With LDA, we obtain for Co1 Si1 V1 in Pnma (shear strain of +1.12% between the [001] and [010] directions) a DOS within ~0.4 eV of E_F of 0.759 states/eV per atom. Calculations on Co7 Ge6 Hf4 in Im-3m (using the Ti4Co7Ge6 cell parameters) with LDA yield a DOS within ~0.4 eV of E_F of 0.421 states/eV per atom. With GFN1-xTB (tight binding), we obtain for Al1 B5 N4 P2 in P3m1 a DOS within ~0.4 eV of E_F of 0.223 states/eV per atom. Calculations on FeGe2 (iron digermanide) in Fmmm (ε_biax = +2% in the (110) plane, all other strains zero) with RPBE (remark: doubtful: the run may have ended in a false, metastable or unconverged electronic or spin state) yield a DOS within ~0.4 eV of E_F of 0.450 states/eV per atom and a largest local spin magnetic moment μ_spin of 1.493 μ_B. As measured, unstrained FeGe2 (tetragonal Al2Cu type, I4/mcm) has an ordered moment of 1.2 μB (for Fe). Calculations on C6 Hf1 Nb1 Ta3 Zr1 in Cm (+0.75% strain applied along the [001] axis) with PBEsol yield a DOS within ~0.4 eV of E_F of 0.300 states/eV per atom, a strain energy of 0.895 meV atom⁻¹ and a σ (uniaxial, tension positive) of 3.618 GPa. Calculations on Nb2 Se7 Te1 W2 in Cm (biaxially strained by -3% in the (100) plane) with GFN1-xTB (tight binding) yield a DOS within ~0.4 eV of E_F of 0.581 states/eV per atom, a strain energy of 11.47 meV atom⁻¹ and a mean in-plane stress σ_∥ (positive = tensile) of -3.279 GPa. With PBE+D3(BJ), we obtain for Mo1 Nb1 S8 W2 in P3m1 (ε_biax = +1.6% in the (0001) plane, all other strains zero) (remark: doubtful) a DOS within ~0.4 eV of E_F of 0.189 states/eV per atom. Calculations on Si2 Sn1 in P3m1 with PBEsol yield a DOS within ~0.4 eV of E_F of 0.172 states/eV per atom. Calculations on NbMn2Al in Fm-3m (spins ferromagnetic) with r²SCAN+rVV10 yield a DOS within ~0.4 eV of E_F of 0.667 states/eV per atom, a degree of spin polarisation around E_F of 13.35 % and a largest local spin magnetic moment μ_spin of 2.748 μ_B. Calculations on Fe1 Ni1 O2 in C2/m with PBEsol (remark: doubtful) yield a DOS within ~0.4 eV of E_F of 0.765 states/eV per atom. Calculations on orthorhombic palladium monogermanide with PW91 yield a DOS within ~0.4 eV of E_F of 0.288 states/eV per atom. With LDA, we obtain for elemental bismuth-II a DOS within ~0.4 eV of E_F of 0.576 states/eV per atom. Calculations on Mn3O4 (manganomanganic oxide) in Fd-3m (P = 8 GPa) with r²SCAN+rVV10 (remark: doubtful) yield a DOS within ~0.4 eV of E_F of 0.693 states/eV per atom and a degree of spin polarisation around E_F of -1.43 %. With PBEsol, we obtain for C14 TiMn2 (biaxially strained by +2% in the (0001) plane) a DOS within ~0.4 eV of E_F of 1.374 states/eV per atom. With SCAN, we obtain for In1 Li1 Se1 in C2/m (P = 4 GPa) a DOS within ~0.4 eV of E_F of 0.136 states/eV per atom. Calculations on N6 Nb5 Zr1 in P-3m1 with LAK yield a DOS within ~0.4 eV of E_F of 0.446 states/eV per atom. With LDA, we obtain for V2MoS6 in P42/mnm (at 15 GPa) a DOS within ~0.4 eV of E_F of 0.628 states/eV per atom. Calculations on Ge2SbInTe5 in P3m1 with r²SCAN+rVV10 yield a DOS within ~0.4 eV of E_F of 0.238 states/eV per atom. With WC, we obtain for hexagonal Laves phase TiFe2 (biaxially strained by -2.4% in the (0001) plane) a DOS within ~0.4 eV of E_F of 1.204 states/eV per atom, a degree of spin polarisation around E_F of -2.34 % and a largest local spin magnetic moment μ_spin of 0.659 μ_B. Measurements on TiFe2 (P63/mmc) find an ordered moment of 1.4 μB (for Fe, the largest, on the 6h site, at 4 K). Calculations on S8 Ta1 Zr3 in P2/m with PBE+D3(BJ) (remark: doubtful: the average over energy may be far from the value at the Fermi level itself, and can even change the other way) yield a DOS within ~0.4 eV of E_F of 0.262 states/eV per atom. Calculations on Co3 Ge1 Ni5 Si3 in Pm (shear strain of +2.25% between the [001] and [100] directions) with PBEsol yield a DOS within ~0.4 eV of E_F of 0.629 states/eV per atom, a strain energy of 1.082 meV atom⁻¹ and a tangential stress of 1.465 GPa. Calculations on GaSb (gallium(III) antimonide) in Pa-3 (P = 2 GPa) with SCAN yield a DOS within ~0.4 eV of E_F of 0.174 states/eV per atom. With PBEsol, we obtain for ThVB4 in Cmmm a DOS within ~0.4 eV of E_F of 0.268 states/eV per atom, a VRH shear modulus G of 193.3 GPa, a Hill-averaged Young's modulus of 450.8 GPa, a polycrystalline Poisson's ratio ν (Hill average) of 0.166, a longitudinal sound velocity v_l (polycrystalline) of 7.565 km/s and a transverse sound velocity v_t of the polycrystalline aggregate of 4.787 km/s. With SCAN, we obtain for ordered W0.5Mo0.5Al5 in P312 (biaxially strained by +2% in the (0001) plane) a DOS within ~0.4 eV of E_F of 0.196 states/eV per atom. With BLYP, we obtain for CoZnO2 in Cm (-3% biaxial strain in the (001) plane, other dimensions held) a DOS within ~0.4 eV of E_F of 0.381 states/eV per atom, a degree of spin polarisation around E_F of -93.00 %, a largest local spin magnetic moment μ_spin of 2.549 μ_B, a strain energy of 20.36 meV atom⁻¹ and a mean in-plane stress σ_∥ (positive = tensile) of -9.142 GPa. With PBEsol, we obtain for Nb3 O8 W1 in Cmmm (biaxially strained by -1% in the (010) plane) a DOS within ~0.4 eV of E_F of 0.434 states/eV per atom, a strain energy of 5.318 meV atom⁻¹ and a mean in-plane stress σ_∥ (positive = tensile) of -6.931 GPa. With r²SCAN, we obtain for Bi1 Ge1 Sb1 Te4 in C2/m (biaxially strained by +1% in the (001) plane) (remark: doubtful: the average over energy may be far from the value at the Fermi level itself, and can even change the other way) a DOS within ~0.4 eV of E_F of 0.394 states/eV per atom. With optB88-vdW, we obtain for Mo3 Se3 Te5 Zr1 in Pm (biaxially strained by +2.25% in the (001) plane) a DOS within ~0.4 eV of E_F of 0.487 states/eV per atom. Calculations on Nb1 O8 Ti3 in Immm with GFN1-xTB (tight binding) (remark: doubtful: the average over energy may be far from the value at the Fermi level itself, and can even change the other way) yield a DOS within ~0.4 eV of E_F of 0.399 states/eV per atom. Calculations on Hf3 Se4 Te4 Ti1 in P3m1 with LDA yield a DOS within ~0.4 eV of E_F of 0.291 states/eV per atom. With r²SCAN, we obtain for Si2CGe in P3m1 (-2.25% uniaxial strain along [0001]) a DOS within ~0.4 eV of E_F of 0.116 states/eV per atom, a strain energy of 7.087 meV atom⁻¹ and a σ (uniaxial, tension positive) of -6.769 GPa. With PBEsol, we obtain for ζ-dimanganese nitride (uniaxially strained by +2.4% along [001], zero transverse strain) a DOS within ~0.4 eV of E_F of 0.754 states/eV per atom, a degree of spin polarisation around E_F of 3.18 % and a largest local spin magnetic moment μ_spin of 2.152 μ_B. Measurements on unstrained Mn2N (orthorhombic, Pbcn) find an ordered moment of 1.6 μB (for Mn, 120 K).